DFT results

[PBE] rhombohedral K2 Nb1 O6 Ta1 (R3m): calculated minimum direct energy gap = 2.042 eV
[LDA] Fe (Im-3m), +1.6% biaxial strain in the (001) plane, other dimensions held: average nearest-neighbor distance = 2.408 Å, shortest bond length from Fe to its first coordination sphere = 2.408 Å, longest Fe bond length in the first coordination shell = 2.408 Å
[PBE] Cu3Au-type TaIr₃: V/N = 15.1 Å³/atom; vs measured: volume 14.70 Å³/atom (diffraction)
[PBE+D3(BJ)] orthorhombic Al1 H3 S3 (P2₁2₁2₁): V/N = 13.6 Å³/atom
[r²SCAN] monoclinic C3 Ge1 Si3 Sn1 (Pm): shortest bond length from Si to its first coordination sphere = 1.864 Å, longest Si bond length in the first coordination shell = 2.025 Å
[r2SCAN+D3(BJ)] MgIn2Se4 (Fd-3m) (remark: doubtful: it includes the strain energy of another functional's geometry): energy relative to the I4̄2d phase = -43.07 meV per atom
[EAM (force field)] triclinic Al1 Cu1 (P1̄), uniaxially strained by +1% along [001]: V/N = 13.5 Å³/atom; vs measured: unstrained Al1 Cu1 (C2/m): volume 14.03 Å³/atom (diffraction)
[MACE-MPA-0 (machine-learned potential)] YAl4BN6 (P3m1): V/N = 11.2 Å³/atom
[r²SCAN] hexagonal Hg1 S1 (P6₃mc): frequency of the lowest Γ-point optical mode (negative values denote imaginary frequencies) = 20.88 cm-1
[PBE] tetragonal Fe3 Pr4 Ru1 Si4 (P4̄m2): cell length a = 4.104 Å, c = 14.19 Å
[r²SCAN] tetragonal Ba2 Hf1 O6 Pb1 (P4/mmm), uniaxial strain ∥ [001]: +2.4%, transverse dimensions constant: calculated minimum direct energy gap = 0.825 eV
[MACE-MPA-0 (machine-learned potential)] trigonal Pb3 S9 Ti2 Zr1 (P3̄m1): formation enthalpy = -0.84 eV per atom
[PBE+D4] orthorhombic Mg5 O6 Zn1 (Cmmm): V/N = 9.7 Å³/atom
[vdW-DF-C09] cubic Fe4 N1 (Pm3̄m): V/N = 10.3 Å³/atom; vs measured: Fe4 N1 (P-43m): volume 10.89 Å³/atom (diffraction)
[SevenNet-l3i5 (machine-learned potential)] rhombohedral ordered Ga₀.₇₅Al₀.₂₅Sb (R3m): V/N = 29.7 Å³/atom
[PBEsol] 1T-VCl₂ (remark: not the ground state): maximum site-projected spin moment = 2.501 μ_B
[GW (G₀W₀@PBE)] tetragonal ordered Sn₀.₁₂₅Ge₀.₁₂₅Si₀.₇₅ (P4̄2m): calculated bandgap = 0.57 eV
[SevenNet-l3i5 (machine-learned potential)] orthorhombic Fe4 Ni3 (Immm) (remark: without LO-TO splitting): highest-frequency Γ mode without LO–TO splitting = 241 cm-1
[PBEsol+D3(BJ)] In2Ga2Sb3P (R3m), +2% biaxial strain in the (0001) plane, other dimensions held (remark: doubtful: it includes the strain energy of another functional's geometry): strain energy = 35.88 meV per atom
[HSE06@PBE] monoclinic ordered Sn₀.₁Si₀.₄Ge₀.₅ (Cm): calculated minimum direct energy gap = 1.163 eV
[MACE-MPA-0 (machine-learned potential)] orthorhombic Al2 Ga2 N3 P1 (Pmm2): V/N = 13.1 Å³/atom
[PBE] tetragonal Bi6 Na1 Y1 (P4/mmm): density of states N(E) averaged over approximately EF ± 0.2 eV = 0.472 states/eV per atom
[PET-OMAD-S (machine-learned potential)] hexagonal Mo1 S4 Ti1 (P6̄m2) (remark: doubtful: it includes the strain energy of another functional's geometry): formation enthalpy = -1.09 eV per atom
[MACE-MPA-0 (machine-learned potential)] tetragonal Al1 O6 Sn2 Ta1 (P4/mmm): formation enthalpy = -2.26 eV per atom